crystal, symmetry, system, functional, volume [Å³ per atom], expt.
Al1 O3 Sc1, "P3m1, No. 156", P = 4.5 GPa, r2SCAN, 11, "Al1 O3 Sc1 (Pnma) at ambient pressure: volume = 9.30 Å³/atom (293 K, diffraction)"